Task: estimate the AM05 result for chalcopyrite CdSnAs2.
Answer: volume per atom 28 Å3/atom

Task: estimate the r²SCAN result for Ta5Mn4Ni [P4/mmm].
Answer: volume per atom 14 Å3/atom

Task: estimate the LDA result for Mg3Cu4Ga [I4/mmm].
Answer: volume per atom 14 Å3/atom

Q: What does PET-OMAD-S+D3(BJ) (machine-learned potential) give for C32H16O6 [P21/c] (at 1 GPa)?
A: The volume per atom is 9 Å3/atom.
As measured, C32H16O6 (P21/c) at ambient pressure has a volume of 10.56 Å³/atom (diffraction).

Q: What does r2SCAN+SOC give for Ti2ZrRuN4 [P-6m2] (P = 9 GPa)?
A: The volume per atom is 10 Å3/atom.

Q: What does rigid-ion Morse (force field) give for Sr2Sc2O5 [P4/mmm] (-3% [100] uniaxial strain)?
A: The volume per atom is 15 Å3/atom.

Task: estimate the SevenNet-l3i5 (machine-learned potential) result for PuF3 [P63/mmc].
Answer: volume per atom 13 Å3/atom

Task: estimate the GFN1-xTB (tight binding) result for ordered Ge0.125Si0.875 [R-3m] ((0001) in-plane biaxial strain of +2.4%).
Answer: volume per atom 24 Å3/atom